Simulation summary

When LaZn2Al2 [I4/mmm] (compare: elements) is calculated with PBEsol, the volume calculated with the PBEsol functional is 19.28 Å3/atom and the PBEsol formation energy is -0.454 eV/atom. In the lab, it shows a volume of 20.29 Å³/atom (diffraction). When Gd4Au2O9 [Pbcn] (compare: elements) is calculated with PBEsol, the volume calculated with the PBEsol functional is 13.50 Å3/atom, the PBEsol formation energy is -2.476 eV/atom and the largest atomic magnetic moment calculated with the PBEsol functional is 6.78 μ_B. Experiment gives it a volume of 14.50 Å³/atom (diffraction). When Hf2TiO6 [P42/mnm] (compare: mixture) is calculated with PBEsol, the volume calculated with the PBEsol functional is 11.73 Å3/atom and the PBEsol formation energy is -3.356 eV/atom. We ran PBEsol on C49 HfSi2 [Cmcm] (compare: mixture) and found that its volume calculated with the PBEsol functional is 15.86 Å3/atom and its PBEsol formation energy is -0.663 eV/atom. Experiment gives it a volume of 16.23 Å³/atom (diffraction). We ran PBEsol on Ca3Al3N5 [P-1] (compare: mixture) and found that its volume calculated with the PBEsol functional is 13.08 Å3/atom and its PBEsol formation energy is -1.272 eV/atom. When MgNb2O6 [Pbcn] (compare: mixture) is calculated with PBEsol, the volume calculated with the PBEsol functional is 11.30 Å3/atom and the PBEsol formation energy is -2.794 eV/atom. In experiments on it, the volume is 11.31 Å³/atom (diffraction) and the formation enthalpy is -2576 kJ/mol, or -2.966 eV/atom (powder, DSC heat of reaction of MgO with Nb2O5). We ran PBEsol on rock-salt titanium(III) nitride (compare: elements) and found that its volume calculated with the PBEsol functional is 9.29 Å3/atom and its PBEsol formation energy is -1.920 eV/atom. In the lab, TiN (Fm-3m) shows a volume of 9.49 Å³/atom (diffraction) and a formation enthalpy of -337.9 kJ/mol, or -1.751 eV/atom (fcc metal lattice, 298 K). We ran PBEsol on Zr4CuP [P4/mcc] (compare: mixture) and found that its volume calculated with the PBEsol functional is 18.23 Å3/atom and its PBEsol formation energy is -0.628 eV/atom. We ran PBEsol on Hf2Ta2C3 [C2/m] (compare: mixture) and found that its volume calculated with the PBEsol functional is 13.04 Å3/atom and its PBEsol formation energy is -0.839 eV/atom. We ran PBEsol on palmierite-type Ba3Nb2O8 [R-3m] (compare: mixture) and found that its volume calculated with the PBEsol functional is 16.98 Å3/atom and its PBEsol formation energy is -2.955 eV/atom. Experimentally, it has a volume of 17.29 Å³/atom (diffraction). When Ni4Sb3Te5 [R3] (compare: mixture) is calculated with PBEsol, the volume calculated with the PBEsol functional is 20.55 Å3/atom and the PBEsol formation energy is -0.247 eV/atom. When Ba2IrO3 [Immm] (compare: elements) is calculated with PBEsol, the volume calculated with the PBEsol functional is 16.94 Å3/atom, the PBEsol formation energy is -1.991 eV/atom and the largest atomic magnetic moment calculated with the PBEsol functional is 0.00 μ_B. We ran PBEsol on half-Heusler VRuSb (compare: mixture) and found that its volume calculated with the PBEsol functional is 17.75 Å3/atom and its PBEsol formation energy is -0.204 eV/atom. We ran PBEsol on CoHf2N2 [I4/mmm] (compare: mixture) and found that its volume calculated with the PBEsol functional is 11.40 Å3/atom, its PBEsol formation energy is -1.533 eV/atom and its largest atomic magnetic moment calculated with the PBEsol functional is 0.00 μ_B. We ran PBEsol on Ca3YZn4 [P4/mmm] (compare: mixture) and found that its volume calculated with the PBEsol functional is 23.10 Å3/atom and its PBEsol formation energy is -0.250 eV/atom. We ran PBEsol on Nb2RuB2 [P4/mnc] (compare: mixture) and found that its volume calculated with the PBEsol functional is 11.65 Å3/atom and its PBEsol formation energy is -0.673 eV/atom.